First-principles data

GGA-PBEsol run on In6NP4As (R3), -2% biaxial strain in the (0001) plane finished: volume = 23.1 Å³/atom
HSE06+D3(BJ) run on 3R-WSe2 (R3m) finished: volume = 18.9 Å³/atom [lab value: WSe2 (P63/mmc): volume 20.26 Å³/atom (diffraction)]